Relaxed structures from a DFT study of B on O's site in ZnO (P63mc)

They can include metastable forms and reference structures, such as a clean host or a free molecule. Learned potentials proposed many of the starting structures, and made any amorphous part.

A periodic cell (BO35Zn36, charge +5), relaxed in r2SCAN with forces of up to 0.24 eV/Å left:
72
Lattice="9.7064 0 0 4.8532 8.406 0 0 0 10.4233" pbc="T T T"
Zn 6.436 1.931 0.023
Zn 6.482 7.488 0.014
Zn 12.946 7.478 0.03
O 4.859 4.715 1.946
O 8.036 4.678 1.866
O 11.384 4.679 1.863
O 9.702 7.489 1.895
O 3.234 1.909 1.98
O 6.488 1.898 2.014
O 6.444 7.511 2.022
O 12.966 7.511 2.033
Zn 9.711 4.158 2.439
Zn 4.851 0.932 2.541
Zn 8.098 6.552 2.477
Zn 11.308 6.554 2.474
Zn 3.273 3.78 2.555
Zn 6.438 3.778 2.555
Zn 4.85 6.529 2.595
Zn 1.89 0.819 2.683
Zn 7.837 0.815 2.722
B 9.742 2.115 4.448
O 9.719 3.509 4.375
O 4.835 0.945 4.53
O 1.246 1.397 4.479
O 8.567 1.364 4.492
O 3.242 3.78 4.524
O 6.484 3.766 4.523
O 8.209 6.409 4.458
O 11.193 6.411 4.457
O 4.855 6.62 4.601
Zn 3.26 1.955 5.196
Zn 6.368 1.969 5.211
Zn 4.865 4.631 5.192
Zn 8.124 4.556 5.19
Zn 11.299 4.553 5.186
Zn 6.628 6.975 5.246
Zn 9.704 7.496 5.19
Zn 12.784 6.913 5.263
Zn 9.669 0.335 6.059
O 3.251 1.905 7.119
O 6.452 1.901 7.123
O 4.857 4.729 7.135
O 8.091 4.699 7.119
O 11.314 4.7 7.114
O 9.697 7.512 7.138
O 6.369 7.588 7.054
O 13.03 7.58 7.06
O 9.697 1.779 7.39
Zn 9.702 3.747 7.738
Zn 4.844 0.965 7.813
Zn 3.246 3.774 7.773
Zn 6.456 3.771 7.791
Zn 8.103 6.561 7.779
Zn 11.274 6.555 7.789
Zn 1.779 0.997 7.935
Zn 4.848 6.505 7.914
Zn 7.905 0.989 7.966
O 3.264 3.767 9.729
O 6.465 3.752 9.745
O 9.712 3.791 9.749
O 8.068 6.595 9.726
O 11.355 6.594 9.73
O 4.866 0.98 9.772
O 4.86 6.584 9.83
O 1.653 0.964 9.886
O 8.061 0.954 9.904
Zn 9.705 1.903 9.975
Zn 8.062 4.716 10.286
Zn 11.367 4.711 10.286
Zn 9.711 7.511 10.329
Zn 3.289 1.941 10.412
Zn 4.868 4.688 10.396

A periodic cell (BO35Zn36, charge +4, atomic moments summing to 0.6 μB), relaxed in r2SCAN with forces of up to 0.22 eV/Å left:
72
Lattice="9.7064 0 0 4.8532 8.406 0 0 0 10.4233" pbc="T T T"
Zn 3.295 1.939 0.027
Zn 6.419 1.935 0.028
Zn 6.49 7.482 0.04
Zn 12.943 7.476 0.041
O 4.853 4.703 1.945
O 8.083 4.667 1.885
O 11.333 4.67 1.883
O 9.706 7.507 1.886
O 3.214 1.893 2.01
O 6.496 1.894 2.014
O 6.467 7.52 2.038
O 12.951 7.523 2.041
Zn 9.711 3.783 2.305
Zn 1.629 0.961 2.514
Zn 8.087 0.967 2.51
Zn 8.13 6.538 2.491
Zn 11.284 6.541 2.489
Zn 4.854 0.937 2.565
Zn 3.244 3.78 2.552
Zn 6.46 3.783 2.554
Zn 4.855 6.539 2.567
O 9.704 3.495 4.408
O 1.202 1.361 4.514
O 8.519 1.358 4.529
B 9.706 2.105 4.48
O 3.224 3.771 4.526
O 6.486 3.767 4.527
O 8.216 6.429 4.478
O 11.202 6.43 4.477
O 4.85 0.971 4.552
O 4.86 6.579 4.579
Zn 3.221 1.93 5.166
Zn 6.472 1.932 5.174
Zn 4.856 4.606 5.188
Zn 8.135 4.566 5.168
Zn 11.28 4.565 5.167
Zn 6.617 7.006 5.218
Zn 12.808 6.985 5.217
Zn 9.712 7.523 5.189
Zn 9.703 0.355 6.079
O 3.228 1.897 7.109
O 6.474 1.892 7.113
O 4.855 4.72 7.141
O 8.098 4.697 7.113
O 11.307 4.696 7.112
O 9.702 7.508 7.143
O 6.368 7.597 7.054
O 13.037 7.585 7.054
O 9.702 1.782 7.409
Zn 4.848 0.977 7.77
Zn 9.701 3.731 7.757
Zn 3.237 3.766 7.769
Zn 6.466 3.76 7.774
Zn 8.107 6.556 7.774
Zn 11.296 6.558 7.775
Zn 4.851 6.503 7.907
Zn 1.764 1.016 7.986
Zn 7.935 1.006 7.986
O 4.856 0.992 9.741
O 3.253 3.762 9.733
O 6.467 3.757 9.736
O 8.069 6.598 9.721
O 11.355 6.598 9.722
O 9.711 3.785 9.763
O 4.863 6.585 9.827
O 1.644 0.971 9.924
O 8.065 0.964 9.923
Zn 9.705 1.922 10.223
Zn 8.064 4.724 10.314
Zn 11.363 4.723 10.313
Zn 9.712 7.527 10.331
Zn 4.863 4.685 10.393

A periodic cell (BO35Zn36, charge +5), relaxed in r2SCAN with forces of up to 0.17 eV/Å left:
72
Lattice="9.7064 0 0 4.8532 8.406 0 0 0 10.4233" pbc="T T T"
O 3.001 3.597 0.01
Zn 4.856 4.671 0.087
B 2.573 3.361 1.318
O 8.159 4.648 1.942
O 6.486 7.55 1.945
O 6.447 1.887 1.958
O 3.008 2.221 2
O 11.49 4.314 1.963
O 12.953 7.427 1.955
O 9.707 7.467 1.961
O 4.889 4.683 2.064
Zn 4.868 0.926 2.547
Zn 11.333 6.538 2.548
Zn 6.556 3.74 2.618
Zn 8.068 6.527 2.567
Zn 4.904 6.594 2.62
Zn 7.76 0.732 2.701
Zn 1.882 0.81 2.766
Zn 9.727 4.032 2.764
Zn 3.684 3.95 3.284
O 4.777 0.949 4.493
O 8.051 6.518 4.518
O 11.302 6.466 4.493
O 1.598 0.936 4.63
O 8.041 0.905 4.561
O 6.439 3.73 4.568
O 9.696 3.717 4.623
O 4.835 6.515 4.571
O 3.228 3.723 5.059
Zn 9.678 7.452 5.117
Zn 9.64 1.83 5.21
Zn 6.416 1.877 5.201
Zn 8.039 4.683 5.229
Zn 6.457 7.423 5.234
Zn 12.922 7.419 5.203
Zn 3.227 1.742 5.379
Zn 11.221 4.721 5.359
Zn 5.047 4.784 5.425
O 6.425 1.87 7.149
O 9.645 7.435 7.08
O 9.635 1.83 7.188
O 7.995 4.663 7.176
O 6.418 7.399 7.181
O 12.921 7.432 7.15
O 4.848 4.668 7.342
O 3.196 1.802 7.403
Zn 3.215 3.725 7.388
O 11.247 4.665 7.38
Zn 1.501 0.826 7.729
Zn 7.989 0.877 7.743
Zn 9.555 3.697 7.724
Zn 4.917 0.834 7.761
Zn 8.055 6.519 7.805
Zn 11.271 6.63 7.753
Zn 6.45 3.686 7.889
Zn 4.799 6.546 7.892
O 1.532 0.875 9.775
O 4.895 0.878 9.759
O 8.015 0.893 9.759
Zn 3.231 1.698 9.846
O 9.609 3.701 9.768
O 8.058 6.524 9.781
O 11.3 6.602 9.752
O 6.391 3.717 9.853
Zn 11.172 4.754 9.863
O 4.799 6.478 9.856
Zn 9.625 1.829 9.972
Zn 6.452 1.86 10.405
Zn 8.013 4.672 10.386
Zn 6.434 7.413 10.388
Zn 9.653 7.439 10.404
Zn 12.926 7.462 10.403

A periodic cell (BO35Zn36, charge +5), relaxed in r2SCAN with forces of up to 0.20 eV/Å left:
72
Lattice="9.7064 0 0 4.8532 8.406 0 0 0 10.4233" pbc="T T T"
O 2.966 3.666 0.008
Zn 4.84 4.665 0.091
B 2.461 3.464 1.3
O 11.363 4.434 1.873
O 8.117 4.631 1.938
O 6.462 1.832 1.974
O 2.833 2.312 1.985
O 9.72 7.38 1.963
O 12.97 7.4 1.956
O 6.482 7.533 1.959
O 4.877 4.63 2.072
Zn 11.371 6.444 2.533
Zn 5.002 0.761 2.628
Zn 6.552 3.693 2.62
Zn 4.907 6.538 2.626
Zn 8.051 6.503 2.586
Zn 7.817 0.7 2.715
Zn 1.863 0.807 2.758
Zn 9.674 4.028 2.778
Zn 3.757 3.731 3.266
O 4.784 0.932 4.524
O 8.05 6.497 4.535
O 11.307 6.47 4.495
O 1.603 0.917 4.626
O 8.051 0.91 4.574
O 6.421 3.71 4.573
O 9.689 3.705 4.629
O 4.843 6.509 4.576
O 3.233 3.691 5.04
Zn 9.677 7.417 5.143
Zn 9.661 1.817 5.234
Zn 6.426 1.867 5.235
Zn 8.019 4.662 5.247
Zn 12.929 7.414 5.201
Zn 11.242 4.707 5.327
Zn 6.459 7.416 5.251
Zn 3.219 1.712 5.402
Zn 5.011 4.769 5.417
O 9.641 7.441 7.101
O 12.935 7.433 7.149
O 9.646 1.822 7.208
O 6.418 1.851 7.179
O 7.979 4.653 7.19
O 6.421 7.397 7.197
O 4.829 4.655 7.342
O 11.241 4.673 7.35
O 3.19 1.798 7.402
Zn 3.194 3.715 7.428
Zn 9.556 3.697 7.708
Zn 11.283 6.635 7.741
Zn 1.513 0.818 7.76
Zn 4.893 0.837 7.807
Zn 7.999 0.873 7.757
Zn 8.056 6.511 7.812
Zn 6.431 3.675 7.9
Zn 4.804 6.532 7.893
O 9.583 3.701 9.749
O 11.298 6.641 9.736
O 1.527 0.878 9.8
O 4.86 0.894 9.804
O 8.022 0.892 9.77
O 8.053 6.519 9.788
O 6.373 3.701 9.863
Zn 11.106 4.803 9.855
O 4.806 6.471 9.857
Zn 3.205 1.73 9.958
Zn 9.623 1.834 9.993
Zn 6.454 1.844 10.414
Zn 7.99 4.669 10.385
Zn 6.431 7.409 10.4
Zn 9.644 7.439 10.408
Zn 12.937 7.457 10.405

A periodic cell (BO35Zn36, charge +4, atomic moments summing to 0.6 μB), relaxed in r2SCAN with forces of up to 0.19 eV/Å left:
72
Lattice="9.7064 0 0 4.8532 8.406 0 0 0 10.4233" pbc="T T T"
Zn 4.871 4.678 0.104
B 2.587 3.369 1.311
O 6.45 1.877 1.971
O 3.017 2.226 1.99
O 11.502 4.323 1.954
O 8.165 4.648 1.954
O 12.945 7.446 1.97
O 9.704 7.466 1.961
O 6.489 7.551 1.959
O 4.889 4.684 2.082
Zn 1.586 0.944 2.631
Zn 4.878 0.914 2.575
Zn 7.978 0.867 2.616
Zn 6.562 3.734 2.621
Zn 9.698 3.706 2.629
Zn 8.073 6.529 2.591
Zn 11.328 6.548 2.561
Zn 4.897 6.603 2.624
Zn 3.652 3.928 3.272
O 4.784 0.95 4.522
O 8.036 0.904 4.539
O 8.054 6.517 4.542
O 11.306 6.47 4.512
O 1.58 0.932 4.564
O 6.436 3.728 4.578
O 9.687 3.703 4.56
O 4.829 6.517 4.581
O 3.219 3.718 5.061
Zn 9.681 7.451 5.122
Zn 9.638 1.827 5.193
Zn 6.435 1.866 5.2
Zn 8.064 4.669 5.203
Zn 12.918 7.443 5.199
Zn 6.458 7.45 5.204
Zn 3.19 1.719 5.334
Zn 11.184 4.701 5.317
Zn 5.039 4.783 5.418
O 9.651 7.441 7.091
O 9.64 1.832 7.153
O 6.453 1.863 7.161
O 8.016 4.652 7.166
O 6.418 7.412 7.166
O 12.927 7.458 7.16
O 4.843 4.664 7.342
O 3.187 1.796 7.387
Zn 3.201 3.721 7.363
O 11.237 4.668 7.362
Zn 4.921 0.85 7.749
Zn 11.284 6.63 7.747
Zn 1.471 0.836 7.757
Zn 8.034 0.9 7.808
Zn 9.562 3.664 7.758
Zn 8.052 6.516 7.783
Zn 6.459 3.688 7.878
Zn 4.803 6.549 7.881
O 1.51 0.887 9.782
O 4.897 0.887 9.753
O 8.054 0.915 9.803
Zn 3.221 1.697 9.833
O 6.397 3.721 9.847
O 9.614 3.668 9.783
O 4.806 6.48 9.85
O 8.061 6.522 9.767
O 11.305 6.605 9.75
Zn 11.159 4.754 9.877
Zn 9.638 1.829 10.352
Zn 6.458 1.861 10.421
O 3.014 3.605 10.42
Zn 8.026 4.673 10.404
Zn 6.443 7.419 10.408
Zn 9.654 7.446 10.409
Zn 12.931 7.466 10.42

A periodic cell (BO69Zn70, charge +5), relaxed in r2SCAN with forces of up to 0.14 eV/Å left:
140
Lattice="9.7064 5.604 -5.2116 3.2355 11.208 5.2116 11.3242 -2.802 5.2116" pbc="T T T"
O 11.317 4.65 -3.151
O 8.084 4.654 -3.154
Zn 6.39 3.65 -2.7
Zn 9.698 3.673 -2.611
Zn 7.773 6.36 -2.455
Zn 11.65 6.361 -2.48
O 9.728 9.129 -0.762
O 6.331 3.628 -0.713
O 13.071 3.635 -0.681
O 14.454 6.546 -0.656
O 8.553 6.982 -0.732
O 10.929 6.996 -0.733
B 9.735 7.745 -0.737
O 12.97 9.344 -0.658
O 1.61 0.901 -0.581
O 9.699 3.748 -0.585
O 16.187 3.733 -0.609
O 19.386 3.719 -0.573
O 11.323 12.07 -0.635
O 12.941 14.912 -0.561
Zn 6.377 1.724 -0.033
Zn 9.682 1.707 0.017
Zn 3.228 1.867 -0.02
Zn 4.799 4.686 -0.03
Zn 14.605 4.694 0
Zn 17.776 4.684 0.012
Zn 16.117 7.474 -0.006
Zn 8.045 10.233 0.039
Zn 11.411 10.253 0.034
Zn 14.586 10.272 0.033
Zn 12.934 13.03 0.029
Zn 7.928 4.048 0.083
Zn 11.463 4.069 0.087
Zn 6.405 7.569 0.076
Zn 12.945 7.552 0.058
Zn 9.686 5.881 0.782
O 6.496 1.923 1.934
O 1.697 4.695 1.944
O 4.893 4.692 1.935
O 8.196 4.765 1.86
O 11.202 4.759 1.874
O 4.868 -0.919 1.973
O 3.242 1.884 1.982
O 9.677 1.89 1.977
O 12.923 1.915 1.968
O 16.157 1.885 1.968
O 14.521 4.701 1.966
O 17.793 4.682 2.012
O 6.476 7.466 1.99
O 12.924 7.474 1.981
O 16.14 7.478 1.958
O 19.351 7.473 1.964
O 8.104 10.198 1.972
O 11.306 10.205 1.966
O 17.75 10.247 2.014
O 14.538 10.253 1.993
O 9.696 13.006 1.958
O 12.924 13.037 2.016
O 16.159 13.024 2.017
O 9.708 7.348 2.056
Zn 16.25 14.874 2.546
Zn 4.921 0.942 2.581
Zn 8.059 0.914 2.608
Zn 14.551 0.922 2.583
Zn 11.318 0.978 2.569
Zn 16.11 3.742 2.58
Zn 3.306 3.758 2.595
Zn 6.457 3.765 2.618
Zn 12.948 3.765 2.62
Zn 4.845 6.535 2.63
Zn 14.55 6.554 2.631
Zn 17.73 6.562 2.607
Zn 21.046 7.046 2.572
Zn 9.71 9.258 2.591
Zn 19.365 9.388 2.62
Zn 8.081 12.081 2.583
Zn 11.298 12.078 2.593
Zn 14.545 12.101 2.644
Zn 17.802 12.115 2.612
Zn 9.69 3.687 2.718
Zn 6.467 9.34 2.666
Zn 12.945 9.344 2.665
Zn 16.137 9.324 2.66
Zn 8.008 6.624 2.788
Zn 11.405 6.614 2.789
O 8.032 0.934 4.581
O 14.535 0.922 4.563
O 11.299 0.974 4.604
O 6.48 3.733 4.555
O 9.709 3.747 4.631
O 16.252 3.744 4.56
O 12.943 3.764 4.567
O 4.84 6.514 4.589
O 14.562 6.536 4.591
O 17.788 6.544 4.569
O 19.456 9.242 4.579
O 6.453 9.296 4.631
O 9.705 9.289 4.564
O 12.952 9.335 4.633
O 16.175 9.33 4.631
O 8.015 12.063 4.56
O 11.29 12.114 4.576
O 14.578 12.123 4.634
O 17.863 12.058 4.587
O 21.052 12.108 4.631
Zn 11.312 -0.924 4.731
O 8.081 6.515 4.69
O 11.35 6.528 4.695
Zn 9.636 1.864 5.187
Zn 12.957 1.895 5.16
Zn 14.583 4.676 5.202
Zn 16.159 7.468 5.241
Zn 4.854 10.238 5.24
Zn 8.097 10.206 5.204
Zn 11.296 10.226 5.214
Zn 17.839 10.203 5.22
Zn 21.043 10.232 5.196
Zn 16.276 12.939 5.21
Zn 22.653 13.049 5.231
Zn 19.431 13.064 5.194
Zn 8.069 4.643 5.275
Zn 11.338 4.661 5.282
Zn 6.434 7.434 5.266
Zn 9.714 7.459 5.281
Zn 12.981 7.475 5.29
Zn 14.57 10.24 5.291
O 11.328 4.625 7.243
O 14.598 4.689 7.171
O 16.189 7.448 7.216
O 9.714 7.456 7.244
O 11.306 10.275 7.19
O 17.807 10.262 7.195
O 12.949 7.443 7.256
O 14.552 10.269 7.313
Zn 13.011 3.803 7.826
Zn 9.706 9.324 7.838
Zn 12.878 9.303 7.812
Zn 16.225 9.303 7.804
Zn 11.323 6.511 7.86
Zn 14.576 6.533 7.874

A periodic cell (BO69Zn70, charge +4, atomic moments summing to 0.6 μB), relaxed in r2SCAN with forces of up to 0.20 eV/Å left:
140
Lattice="9.7064 5.604 -5.2116 3.2355 11.208 5.2116 11.3242 -2.802 5.2116" pbc="T T T"
O 8.105 4.691 -3.15
O 11.316 4.694 -3.145
Zn 6.424 3.695 -2.686
Zn 8.077 6.533 -2.658
Zn 11.338 6.541 -2.656
Zn 9.71 3.684 -2.623
O 6.344 3.635 -0.697
O 13.073 3.644 -0.658
O 8.522 6.968 -0.655
O 10.9 6.966 -0.662
B 9.71 7.727 -0.674
O 9.714 9.11 -0.73
O 12.954 9.343 -0.663
O 1.601 0.908 -0.561
O 9.706 3.719 -0.595
O 16.197 3.737 -0.602
O 14.452 6.55 -0.639
O 11.317 12.072 -0.625
O 12.947 14.909 -0.562
O 19.417 3.734 -0.533
Zn 6.389 1.732 -0.027
Zn 9.692 1.712 0.021
Zn 13.025 1.735 0.003
Zn 3.236 1.868 -0.016
Zn 7.949 4.128 0.047
Zn 4.802 4.688 -0.03
Zn 14.613 4.698 0.013
Zn 17.782 4.69 0.018
Zn 6.493 7.528 0.032
Zn 12.899 7.534 0.029
Zn 16.113 7.476 -0.007
Zn 8.063 10.22 0.015
Zn 11.364 10.238 0.005
Zn 14.576 10.266 0.013
Zn 12.931 13.024 0.021
Zn 11.456 4.149 0.05
Zn 9.705 5.909 0.855
O 6.463 1.904 1.947
O 1.64 4.654 1.95
O 4.884 4.683 1.942
O 8.201 4.758 1.869
O 11.214 4.767 1.878
O 4.877 -0.914 1.979
O 3.192 1.876 1.985
O 9.686 1.87 1.987
O 12.911 1.899 1.977
O 16.158 1.88 1.975
O 14.553 4.686 1.984
O 17.834 4.674 2.016
O 19.396 7.439 1.975
O 6.475 7.46 1.974
O 12.931 7.468 1.97
O 16.152 7.475 1.959
O 8.109 10.205 1.965
O 11.303 10.206 1.955
O 17.789 10.234 2.029
O 14.55 10.256 1.981
O 9.703 13.035 1.975
O 12.925 13.039 2.011
O 16.167 13.059 2.032
O 9.704 7.352 2.145
Zn 21.04 6.599 2.402
Zn 4.849 0.946 2.593
Zn 8.047 0.92 2.609
Zn 11.318 0.939 2.616
Zn 14.55 0.918 2.582
Zn 12.965 3.75 2.615
Zn 16.172 3.736 2.6
Zn 3.277 3.755 2.582
Zn 6.457 3.751 2.612
Zn 4.838 6.54 2.616
Zn 14.56 6.551 2.631
Zn 17.746 6.558 2.604
Zn 6.469 9.339 2.639
Zn 9.707 9.269 2.613
Zn 12.946 9.344 2.644
Zn 16.154 9.328 2.646
Zn 19.412 9.329 2.633
Zn 8.081 12.09 2.575
Zn 11.298 12.077 2.596
Zn 14.555 12.109 2.631
Zn 17.805 12.114 2.618
Zn 16.235 14.929 2.571
Zn 9.708 3.668 2.712
Zn 7.98 6.608 2.81
Zn 11.428 6.624 2.818
O 8.036 0.941 4.584
O 11.306 0.949 4.631
O 14.539 0.922 4.564
O 6.489 3.737 4.556
O 9.716 3.743 4.628
O 16.262 3.749 4.58
O 12.945 3.764 4.566
O 4.849 6.519 4.586
O 14.561 6.536 4.596
O 17.788 6.539 4.571
O 19.456 9.249 4.598
O 6.461 9.305 4.615
O 9.713 9.304 4.589
O 12.954 9.328 4.614
O 16.182 9.324 4.617
O 8.023 12.072 4.556
O 11.295 12.108 4.582
O 14.578 12.118 4.618
O 17.857 12.064 4.597
O 21.056 12.116 4.638
O 8.076 6.518 4.715
O 11.354 6.532 4.721
Zn 11.331 -0.922 5.085
Zn 9.645 1.863 5.202
Zn 12.962 1.899 5.167
Zn 14.593 4.675 5.207
Zn 16.168 7.465 5.244
Zn 4.861 10.235 5.247
Zn 8.095 10.219 5.213
Zn 11.321 10.225 5.241
Zn 17.836 10.202 5.223
Zn 21.042 10.238 5.208
Zn 22.659 13.048 5.239
Zn 19.43 13.066 5.203
Zn 8.079 4.642 5.287
Zn 11.341 4.659 5.289
Zn 6.431 7.453 5.28
Zn 9.713 7.467 5.289
Zn 12.987 7.479 5.308
Zn 14.575 10.237 5.275
O 11.328 4.645 7.246
O 14.561 4.663 7.182
O 16.179 7.452 7.224
O 11.334 10.27 7.216
O 17.79 10.254 7.205
O 9.714 7.464 7.255
O 12.956 7.469 7.275
O 14.557 10.273 7.264
Zn 12.964 3.738 7.829
Zn 9.716 9.336 7.844
Zn 16.187 9.316 7.84
Zn 11.331 6.523 7.865
Zn 14.57 6.517 7.87
Zn 12.931 9.334 7.872

A periodic cell (BO35Zn36, charge +5), relaxed in r2SCAN with forces of up to 0.11 eV/Å left:
72
Lattice="9.7064 0 0 4.8532 8.406 0 0 0 10.4233" pbc="T T T"
O 4.862 6.826 0.001
Zn 4.86 4.686 0.056
B 4.85 7.315 1.31
O 3.175 1.833 1.925
O 6.529 1.836 1.92
O 8.041 4.71 1.948
O 11.35 4.701 1.946
O 13.327 7.518 1.938
O 4.848 4.647 2.038
O 6.054 7.51 1.988
O 9.704 7.492 1.957
Zn 4.853 0.979 2.546
Zn 11.312 6.543 2.548
Zn 8.089 6.554 2.548
Zn 3.194 3.676 2.596
Zn 6.494 3.673 2.601
Zn 7.837 0.778 2.748
Zn 9.693 4.146 2.691
Zn 1.857 0.782 2.754
Zn 4.861 6.042 3.271
O 4.863 1.006 4.497
O 3.257 3.805 4.547
O 8.042 6.63 4.49
O 11.383 6.631 4.488
O 1.613 0.988 4.615
O 8.11 0.988 4.6
O 6.469 3.803 4.553
O 9.717 3.827 4.555
O 4.864 6.579 5.032
Zn 9.713 7.546 5.116
Zn 3.285 1.944 5.202
Zn 6.447 1.94 5.204
Zn 9.714 1.981 5.204
Zn 8.065 4.75 5.196
Zn 11.375 4.751 5.196
Zn 12.865 7.578 5.344
Zn 4.864 4.481 5.412
Zn 6.573 7.576 5.359
O 8.064 4.72 7.142
O 11.345 4.724 7.142
O 9.702 7.551 7.077
O 3.27 1.965 7.151
O 6.432 1.965 7.152
O 9.702 1.965 7.177
O 4.848 4.691 7.331
Zn 4.848 6.577 7.383
O 6.502 7.552 7.381
O 12.907 7.559 7.365
Zn 1.652 1.099 7.698
Zn 8.046 1.099 7.71
Zn 9.704 3.861 7.736
Zn 4.85 0.984 7.775
Zn 8.194 6.543 7.755
Zn 11.218 6.551 7.752
Zn 3.195 3.786 7.871
Zn 6.5 3.787 7.867
O 1.645 1.06 9.745
O 11.262 6.554 9.748
O 4.861 0.982 9.756
O 8.09 1.064 9.754
O 3.26 3.832 9.836
O 6.455 3.834 9.831
O 9.71 3.841 9.752
O 8.158 6.548 9.752
Zn 6.623 7.589 9.851
Zn 12.799 7.592 9.858
Zn 9.725 1.978 9.956
Zn 3.284 1.95 10.37
Zn 6.443 1.952 10.362
Zn 8.092 4.711 10.395
Zn 11.329 4.715 10.393
Zn 9.709 7.553 10.401

A periodic cell (BO69Zn70, charge +5), relaxed in r2SCAN with forces of up to 0.13 eV/Å left:
140
Lattice="9.7064 5.604 -5.2116 3.2355 11.208 5.2116 11.3242 -2.802 5.2116" pbc="T T T"
O 8.48 4.735 -3.403
O 10.9 4.75 -3.378
Zn 6.317 3.593 -2.594
Zn 7.812 6.321 -2.495
Zn 11.625 6.322 -2.463
Zn 9.754 3.295 -2.108
O 1.662 1.009 -0.686
O 6.533 3.755 -0.686
O 16.138 3.749 -0.634
O 12.894 3.771 -0.647
O 8.132 6.498 -0.646
O 11.337 6.511 -0.611
O 14.525 6.541 -0.614
O 17.748 6.556 -0.577
O 9.737 9.319 -0.627
O 12.946 9.316 -0.591
O 16.15 9.32 -0.571
O 11.35 12.149 -0.624
O 9.724 3.73 -0.344
O 12.943 15.197 -0.109
Zn 3.297 1.925 -0.016
Zn 6.479 1.879 0.008
Zn 12.923 1.885 0.014
Zn 4.903 4.666 0.021
Zn 14.536 4.691 0.037
Zn 17.726 4.704 -0.007
Zn 6.494 7.445 0.027
Zn 9.726 7.466 0.02
Zn 8.102 10.264 0.009
Zn 11.359 10.27 0.042
Zn 8.062 4.672 0.136
Zn 12.959 7.484 0.112
Zn 16.131 7.467 0.079
Zn 14.554 10.261 0.056
Zn 12.946 12.992 0.055
Zn 9.678 1.775 0.201
Zn 11.368 4.697 0.177
B 12.931 15.747 1.178
O 16.245 1.897 1.937
O 9.756 13.039 1.947
O 4.789 -0.9 1.957
O 3.196 1.837 1.956
O 6.448 1.889 1.968
O 12.981 1.908 1.981
O 4.85 4.636 1.983
O 17.833 4.634 1.967
O 1.669 4.654 1.995
O 14.559 4.693 2.01
O 6.488 7.4 1.977
O 9.713 7.433 1.977
O 19.387 7.421 1.982
O 11.349 10.223 1.999
O 14.548 10.217 2.03
O 17.753 10.247 2.012
O 8.143 10.264 1.966
O 12.946 13.01 2.01
O 16.115 13.048 1.981
O 9.683 1.857 2.124
O 8.075 4.646 2.063
O 11.328 4.667 2.103
O 12.942 7.438 2.071
O 16.162 7.431 2.06
Zn 6.596 9.246 2.526
Zn 4.882 0.957 2.637
Zn 11.368 1.038 2.617
Zn 14.594 0.977 2.588
Zn 16.147 3.747 2.603
Zn 4.88 6.486 2.637
Zn 17.778 6.506 2.643
Zn 9.732 9.291 2.609
Zn 19.364 9.328 2.582
Zn 8.114 12.112 2.596
Zn 11.303 12.051 2.636
Zn 17.764 12.104 2.594
Zn 8.023 0.954 2.672
Zn 3.264 3.704 2.662
Zn 6.455 3.725 2.681
Zn 9.695 3.745 2.688
Zn 12.966 3.752 2.673
Zn 8.113 6.511 2.656
Zn 11.312 6.54 2.701
Zn 14.553 6.53 2.73
Zn 21.043 6.921 2.723
Zn 12.942 9.299 2.688
Zn 16.163 9.3 2.67
Zn 14.575 12.039 2.667
Zn 16.354 14.8 2.661
O 9.669 -1.793 4.538
O 6.574 9.263 4.535
O 20.916 12.069 4.526
O 11.349 0.985 4.632
O 14.608 0.962 4.561
O 12.97 3.733 4.635
O 16.226 3.716 4.567
O 4.835 6.544 4.61
O 8.089 6.501 4.617
O 17.818 6.503 4.62
O 9.718 9.33 4.577
O 19.415 9.299 4.557
Zn 5.067 10.339 4.649
O 8.104 12.152 4.567
O 11.335 12.17 4.594
O 14.525 12.17 4.632
O 17.745 12.156 4.566
Zn 22.43 13.138 4.646
Zn 11.328 -0.895 4.702
O 9.7 3.73 4.654
O 11.325 6.537 4.678
O 16.184 9.344 4.666
O 12.95 9.35 4.681
O 14.577 6.546 4.762
Zn 9.675 1.86 5.207
Zn 13.004 1.869 5.23
Zn 8.067 4.635 5.244
Zn 11.329 4.64 5.224
Zn 14.608 4.606 5.204
Zn 6.482 7.421 5.22
Zn 9.677 7.472 5.214
Zn 16.253 7.484 5.228
Zn 21.021 10.219 5.185
Zn 8.138 10.292 5.189
Zn 11.295 10.293 5.2
Zn 14.574 10.3 5.245
Zn 17.841 10.294 5.174
Zn 19.346 13.089 5.17
Zn 12.908 7.49 5.253
O 11.323 4.599 7.205
O 14.602 4.657 7.222
O 9.638 7.499 7.193
O 11.254 10.32 7.18
O 17.89 10.327 7.156
O 16.241 7.485 7.339
O 14.575 10.325 7.268
Zn 14.578 6.54 7.393
O 12.898 7.477 7.371
Zn 11.183 6.459 7.724
Zn 12.883 9.438 7.681
Zn 16.269 9.438 7.679
Zn 12.98 3.754 7.822
Zn 9.672 9.36 7.813
